DFT results

NaHoIn6 in P4/mmm
functional: a learned potential, at 300 K with vibrations, on a structure that the potential relaxed and DFT didn't
V(300 K) from an ML potential including phonons: 24.51 A^3/atom

CoSi3P4 in I-42m
functional: a learned potential, at 300 K with vibrations, on a structure that the potential relaxed and DFT didn't
V(300 K) from an ML potential including phonons: 17.29 A^3/atom

TlHg3TbBa3 in P4mm
functional: a learned potential, at 300 K with vibrations, on a structure that the potential relaxed and DFT didn't
V(300 K) from an ML potential including phonons: 32.44 A^3/atom

CoZnO2 in R-3m
functional: a learned potential, at 300 K with vibrations, on a structure that the potential relaxed and DFT didn't
V(300 K) from an ML potential including phonons: 9.73 A^3/atom

Ir5TiMg2B2 in P4/mbm
functional: a learned potential, at 300 K with vibrations, on a structure that the potential relaxed and DFT didn't
V(300 K) from an ML potential including phonons: 13.14 A^3/atom

NiAs-type vanadium monophosphide
functional: a learned potential, at 300 K with vibrations, on a structure that the potential relaxed and DFT didn't
V(300 K) from an ML potential including phonons: 13.40 A^3/atom
measured: volume 13.62 Å³/atom (diffraction)

Hg3Tb in P63/mmc
functional: a learned potential, at 300 K with vibrations, on a structure that the potential relaxed and DFT didn't
V(300 K) from an ML potential including phonons: 22.91 A^3/atom

PdLaGe in Imm2
functional: a learned potential, at 300 K with vibrations, on a structure that the potential relaxed and DFT didn't
V(300 K) from an ML potential including phonons: 21.54 A^3/atom

Sn12Pt4Ba in Im-3
functional: a learned potential, at 300 K with vibrations, on a structure that the potential relaxed and DFT didn't
V(300 K) from an ML potential including phonons: 24.65 A^3/atom

GaCd4Pd3 in I4/mcm
functional: a learned potential, at 300 K with vibrations, on a structure that the potential relaxed and DFT didn't
V(300 K) from an ML potential including phonons: 17.61 A^3/atom

Rh6ScCa4P6 in Im-3m
functional: a learned potential, at 300 K with vibrations, on a structure that the potential relaxed and DFT didn't
V(300 K) from an ML potential including phonons: 16.52 A^3/atom

Pd3La2Ge5 in Ibam
functional: a learned potential, at 300 K with vibrations, on a structure that the potential relaxed and DFT didn't
V(300 K) from an ML potential including phonons: 19.28 A^3/atom